DFT results

Q: What does GFN1-xTB (tight binding) give for a freestanding sheet of MoSe4W (+3% biaxial strain in its plane) (remark: without LO-TO splitting)?
A: The ω_max(Γ) is 296 cm-1.

Q: What does PET-OMat-S+D3(BJ) (machine-learned potential) give for monoclinic PtS4Sn (P2/m) (at 1 GPa) (remark: without LO-TO splitting)?
A: The ω_max(Γ) is 340 cm-1.

Q: What does LDA give for orthorhombic OPb (Pmn21) (+0.8% biaxial strain in the (010) plane) (remark: doubtful; without LO-TO splitting)?
A: The ω_max(Γ) is 413 cm-1.

Q: What does GGA-PBEsol give for trigonal As6Ga5In (P3m1) (-1% uniaxial strain along [0001]) (remark: without LO-TO splitting)?
A: The ω_max(Γ) is 272 cm-1.

Q: What does MACE-MPA-0+D3(BJ) (machine-learned potential) give for trigonal Mo2SSe2Te (P3m1) (+0.5% biaxial strain in the (0001) plane) (remark: without LO-TO splitting)?
A: The ω_max(Γ) is 387 cm-1.

Task: estimate the PBE+D3(BJ) result for 1T-TiSe2 (P-3m1) (-3.6% biaxial strain in the (0001) plane, other dimensions held) (remark: without LO-TO splitting).
Answer: ω_max(Γ) 338 cm-1

Q: What does GGA-PBEsol give for cubic SrZrO3 (Pm-3m) (remark: without LO-TO splitting)?
A: The ω_max(Γ) is 570 cm-1.

Q: What does PET-OMAD-S (machine-learned potential) give for trigonal Hg3S2Te (P3m1) (on the lattice of Cd3S2Te) (remark: without LO-TO splitting)?
A: The ω_max(Γ) is 280 cm-1.

Q: What does MACE-MPA-0 (machine-learned potential) give for cubic FeH6Sr2 (Fm-3m) (remark: without LO-TO splitting)?
A: The ω_max(Γ) is 1702 cm-1.

Q: What does GGA-PBEsol give for Zr2GeSiO8 (I-4) (remark: without LO-TO splitting)?
A: The ω_max(Γ) is 841 cm-1.

Task: estimate the vdW-DF result for cubic F3RbZn (remark: without LO-TO splitting).
Answer: ω_max(Γ) 346 cm-1

In experiments on GaP (F-43m), the highest zone-centre phonon is 364.2 cm⁻¹ (far-infrared ellipsometry).
Task: estimate the GFN1-xTB (tight binding) result for hexagonal GaP (P63/mmc) (remark: doubtful: it relaxed to a cell whose proportions differ from the given one's by over 8%; without LO-TO splitting).
Answer: ω_max(Γ) 390 cm-1